{"compound": "monoclinic ZrGa2F8", "space_group": "C2/m, monoclinic", "method": "hybrid DFT (HSE06)", "computed band gap [eV]": 5.34}
{"compound": "rhombohedral Rb2KAg3Sb2", "space_group": "R-3m, rhombohedral", "system": "-2% biaxial strain in the (10-10) plane", "method": "GW (G₀W₀@r2SCAN)", "computed band gap [eV]": 1.87}
{"compound": "monoclinic HfZrSTeSe2", "space_group": "Pm, monoclinic", "system": "-2.25% biaxial strain in the (100) plane, other dimensions held", "method": "r2SCAN+D3(BJ)", "computed band gap [eV]": 0.00}
{"compound": "rhombohedral Pb3Si13", "space_group": "R3m, rhombohedral", "system": "at 4 GPa", "method": "WC", "computed band gap [eV]": 0.00}
{"compound": "monoclinic CsAlS2", "space_group": "C2/c, monoclinic", "system": "-1.5% uniaxial strain along [010]", "method": "evGW0@r2SCAN", "computed band gap [eV]": 5.66}
{"compound": "rhombohedral TaNbMo12", "space_group": "R-3, rhombohedral", "system": "+1.5% biaxial strain in the (0001) plane, other dimensions held", "method": "DFT (r2SCAN)", "computed band gap [eV]": 0.00}
{"compound": "C10H24Cu2N4O8", "space_group": "P-1", "system": "at 1 GPa", "method": "PBEsol+U+SOC", "remark": "not the ground state", "computed band gap [eV]": 1.91}
{"compound": "cubic UPdCu4", "space_group": "F-43m, cubic", "method": "revTPSS", "computed band gap [eV]": 0.22}
{"compound": "monoclinic In4Pd6SnPb", "space_group": "C2/m, monoclinic", "method": "hybrid DFT (HSE06)", "computed band gap [eV]": 0.00}
{"compound": "tetragonal La2CuIrAs2O2", "space_group": "P-4m2, tetragonal", "system": "-4.5% biaxial strain in the (001) plane, other dimensions held", "method": "hybrid DFT (HSE06)", "computed band gap [eV]": 0.00}
{"compound": "In", "space_group": "I4/mmm", "method": "HSE12", "computed band gap [eV]": 0.00, "experiment": "band gap = 0 eV (a metal, no gap)"}
{"compound": "C7H4BrNO", "space_group": "P21", "method": "r2SCAN0", "computed band gap [eV]": 4.42}
{"compound": "rhombohedral PtZr3S6Se2", "space_group": "R-3m, rhombohedral", "system": "+1.6% uniaxial strain along [0001]", "method": "r2SCAN50", "computed band gap [eV]": 3.34}
{"compound": "hexagonal Cs4RbKAs2", "space_group": "P-62m, hexagonal", "method": "hybrid DFT (HSE06)", "computed band gap [eV]": 0.48}
{"compound": "Nb2Mn2FeAl", "space_group": "Cmcm", "method": "MS0", "computed band gap [eV]": 0.00}
{"compound": "tetragonal La2CdZnAs2O2", "space_group": "P-4m2, tetragonal", "method": "hybrid DFT (HSE06)", "computed band gap [eV]": 1.71}
{"compound": "In2PbF4", "space_group": "I4/mmm", "method": "r2SCAN+rVV10", "computed band gap [eV]": 0.90}
{"compound": "tetragonal HfGeO4 (hafnium germanate)", "space_group": "I-4m2, tetragonal", "method": "hybrid DFT (HSE06)", "computed band gap [eV]": 4.78}
{"compound": "tetragonal FePt8", "space_group": "I4/mmm, tetragonal", "method": "DFT (r2SCAN)", "computed band gap [eV]": 0.00}
{"compound": "Mn6B2Si", "space_group": "Immm", "system": "-2.4% biaxial strain in the (100) plane, other dimensions held", "method": "DFT-PBEsol", "computed band gap [eV]": 0.00}
{"compound": "orthorhombic Ta4Ga3Al", "space_group": "Pmm2, orthorhombic", "system": "+1.5% uniaxial strain along [001]", "method": "hybrid DFT (HSE06)", "computed band gap [eV]": 0.00}
{"compound": "trigonal SnPt2SSe5", "space_group": "P3m1, trigonal", "system": "-3.6% biaxial strain in the (0001) plane, other dimensions held", "method": "HSE06+D3", "remark": "doubtful", "computed band gap [eV]": 0.78}
{"compound": "vacancy-ordered double perovskite Cs2TeBr6", "space_group": "Fm-3m", "system": "+1.5% uniaxial strain along [001]", "method": "r2SCAN0", "computed band gap [eV]": 3.58, "experiment": "unstrained Cs2TeBr6 (Fm-3m): optical gap = 2.2 eV (optical)"}
{"compound": "tetragonal YRh2Si2", "space_group": "I4/mmm, tetragonal", "method": "AM05", "computed band gap [eV]": 0.00}
{"compound": "orthorhombic YAlGeO5", "space_group": "Pbam, orthorhombic", "system": "+2.25% shear strain between [100] and [001]", "method": "hybrid DFT (HSE06)", "computed band gap [eV]": 5.91}
{"compound": "In2GeO2", "space_group": "I4/mmm", "method": "BEEF-vdW", "remark": "doubtful: it relaxed to a cell whose proportions differ from the given one's by over 8%", "computed band gap [eV]": 0.00}
{"compound": "trigonal Cd2Mg6S5Te3", "space_group": "P3m1, trigonal", "system": "-0.5% biaxial strain in the (0001) plane", "method": "hybrid DFT (HSE06)", "computed band gap [eV]": 1.35}
{"compound": "triclinic C22H19NOSe", "space_group": "P1, triclinic", "system": "at 1 GPa", "method": "PBEsol+D3", "computed band gap [eV]": 1.96}
{"compound": "tetragonal V3Al2", "space_group": "P4/mbm, tetragonal", "system": "at 10 GPa", "method": "DFT (r2SCAN)", "computed band gap [eV]": 0.00}
{"compound": "tetragonal Pb2ZrTiO6 (lead zirconate titanate 50/50)", "space_group": "P4/mmm, tetragonal", "method": "GW (G₀W₀@r2SCAN)", "computed band gap [eV]": 2.82}
{"compound": "orthorhombic InGa2Al2P5", "space_group": "C2221, orthorhombic", "method": "DFT-PBEsol", "remark": "doubtful: it relaxed to a cell whose proportions differ from the given one's by over 8%", "computed band gap [eV]": 1.43}
{"compound": "Sr2CdH6", "space_group": "I4/mmm", "method": "hybrid DFT (HSE06)", "computed band gap [eV]": 1.54}